{"compound": "WMo₃S₈", "space_group": "#8", "system": "isolated sheet, 2-layer-thick film", "method": "HSE06", "calculated minimum direct band gap [eV]": 2.121}
{"compound": "MgGeN₂ (112̄0) surface", "space_group": "#156", "system": "9.6-Å-thick slab", "method": "HSE06", "calculated minimum direct band gap [eV]": 1.971, "experiment": "MgGeN2 (Pna21): band gap = 4.28 eV (film, optical transmittance)"}
{"compound": "Ga₂TeSe", "space_group": "#164", "method": "HSE06@PBE", "calculated minimum direct band gap [eV]": 1.016, "experiment": "GaTe0.5Se0.5 (alloy, monoclinic, C2/m): band gap = 1.8 eV (nanostructure, photoluminescence)"}
{"compound": "Sn₂S₃Te (1 1 0) surface", "space_group": "#44", "system": "10.9-Å-thick slab", "method": "PBE", "calculated minimum direct band gap [eV]": 0.252}
{"compound": "rock-salt BaTe (1 1 0) surface", "system": "4.9-Å-thick slab", "method": "PBE", "calculated minimum direct band gap [eV]": 3.027}
{"compound": "2H-SiC", "space_group": "P63mc", "system": "(10-10) surface, 5.4 Å film, hydrogen-capped", "method": "HSEsol", "calculated minimum direct band gap [eV]": 4.490, "experiment": "bulk SiC (cubic, F-43m): smallest direct gap = 6.0 eV (300 K)"}
{"compound": "Ca₄AsSbO", "space_group": "#107", "method": "PBEsol", "calculated minimum direct band gap [eV]": 1.230}
{"compound": "BiCuSeO (1 0 0) surface", "space_group": "#129", "system": "7.9-Å-thick slab", "method": "PBEsol", "calculated minimum direct band gap [eV]": 0.483}